According to DFT-r2SCAN, half-Heusler ZrPdPb has a magnetic moment of 0.00 μB/atom.
At the DFT-r2SCAN level, Ar2 F6 P1 Tl1 (#127) shows a volume of 21.1 Å³/atom.
According to DFT-PBE, Si3H2 (Pmna) has a volume of 18.7 Å³/atom.
According to r2SCAN+U, Li1 Ni1 O4 Ti1 (#74) has a largest atomic moment of 0.99 μB, a magnetisation of 0.16 T and a lead of parallel spins over the best other order of 4.9 meV per magnetic atom.
According to r2SCAN+U+rVV10, Br4 I2 Mo1 Zr1 (#12) has a density of 4.85 g/cm³ and an energy above competing phases of 59 meV/atom.
According to r2SCAN+rVV10, As1 Cl6 Rb1 (#166) has a formation energy of -1.10 eV/atom.
According to DFT-r2SCAN, B2 Ru2 Ti7 (#65) has a volume of 13.8 Å³/atom.
According to DFT-r2SCAN, Ni1 Ta1 (#221) has a density of 13.91 g/cm³, an energy above competing phases of 240 meV/atom, a cohesive energy of 6.35 eV/atom and a states at Fermi level of 0.85 per eV per atom.
According to DFT-r2SCAN, vacancy-ordered double perovskite Cs₂TeBr₆ has an electronic permittivity by r2SCAN of 3.96.
At the DFT-PBE level, Nb2 Rh3 Zr3 (#193) shows a formation energy of -0.53 eV/atom.
At the r2SCAN+rVV10 level, Cs2AgTeBr6 (I4/mmm) shows a volume of 35.3 Å³/atom.
Experiment gives PtAl (P213) a formation enthalpy of -199.9 kJ/mol, or -1.036 eV/atom (quoted from the de Boer and Pretorius compilations). At the r2SCAN+rVV10 level, B20 PtAl shows a formation energy of -1.09 eV/atom.
According to DFT-r2SCAN, Ag5 Nd1 Pd2 (#139) has a volume of 18.2 Å³/atom.
According to r2SCAN+rVV10, Be2 C1 K1 N3 (#63) has a magnetic moment of 0.00 μB/atom.
According to DFT-r2SCAN, Ni16 Pa6 Si7 (#225) has a formation energy of -0.60 eV/atom.
At the DFT-HSE06 level, Cs2PbF6 (P63mc) shows a calculated band gap of 5.80 eV.
At the DFT-r2SCAN level, Be1 Sb3 Zr5 (#193) shows a magnetic moment of 0.00 μB/atom.
According to r2SCAN+U, F4 Mn1 (#109) (element: Li) has a mean binding energy of Li in the voids of 5.54 eV per atom, a mean voltage on filling with Li of 5.54 V, a swelling on filling with Li of 11.2 %, a Li atoms taken up per formula unit of 0.5 and an energy above rivals once filled with Li of 31 meV per atom.
According to r2SCAN+rVV10, Fe1 Li1 S2 (#122) has a formation energy of -0.93 eV/atom.
According to DFT-r2SCAN, Ce2 N1 (#166) has a volume of 23.6 Å³/atom.
According to r2SCAN+rVV10, C1 Cl2 Zr2 (#164) (spin polarisation off) has a formation energy of -1.79 eV/atom.
In the lab, La1 Ru3 Si2 (P63/m) shows a volume of 16.55 Å³/atom (diffraction). According to DFT-r2SCAN, La1 Ru3 Si2 (#74) has a volume of 16.5 Å³/atom.
According to r2SCAN+rVV10, Cs2 Hg1 O4 Si1 (#5) has a calculated band gap of 2.81 eV.
According to DD-r2SCANH with spin-orbit coupling, Cl1 Cu1 Lu2 Se3 (#156) has an excess of the least direct gap over the band gap by DD-r2SCANH of 0.99 eV.